At the r²SCAN level, Ti2Li2Ge2O9 in P-3c1, No. 165 shows a volume per atom of 9.9 Å^3/atom. At the r²SCAN level, Sc3Y4S8 in I4/mmm, No. 139 shows a volume per atom of 21.1 Å^3/atom. At the r²SCAN level, Be2WMoN4 in Pmn21 shows a volume per atom of 8.8 Å^3/atom. At the r²SCAN level, Sc2RhGa in Fm-3m shows a volume per atom of 17.7 Å^3/atom. Measurements on Fe5Si3 (P63/mcm) find a volume of 11.58 Å³/atom (diffraction). At the r²SCAN level, Fe5Si3 in Cmmm, No. 65 shows a volume per atom of 10.4 Å^3/atom. At the r²SCAN level, AlNaO2 in Cm, No. 8 shows a volume per atom of 12.3 Å^3/atom. At the r²SCANh level, W12PtMg11O48 in C2, No. 5 shows a volume per atom of 10.9 Å^3/atom. At the r²SCAN level, Re3Pd in P63/mmc (no spin) shows a volume per atom of 14.6 Å^3/atom.